| Compound | Space group | Theory | Result | experimental value |
|---|---|---|---|---|
| HfVGaC | P$\bar{6}$m2 | DFT (PBE) | cell volume per atom 14.2 Å³ per atom | - |
| ThTe | I4$_{1}$md | DFT (r2SCAN) | cell volume per atom 32.2 Å³ per atom | ThTe (Pm-3m): volume = 28.27 Å³/atom (diffraction) |
| Sc$_{5}$Al$_{3}$O$_{12}$ | Ia$\bar{3}$d | DFT (r2SCAN) | net spin moment 0.00 μB per atom | - |
| ordered Zr$_{0.5}$Ti$_{0.5}$O$_{2}$ | Pc | DFT (r2SCAN) | net spin moment 0.00 μB per atom | - |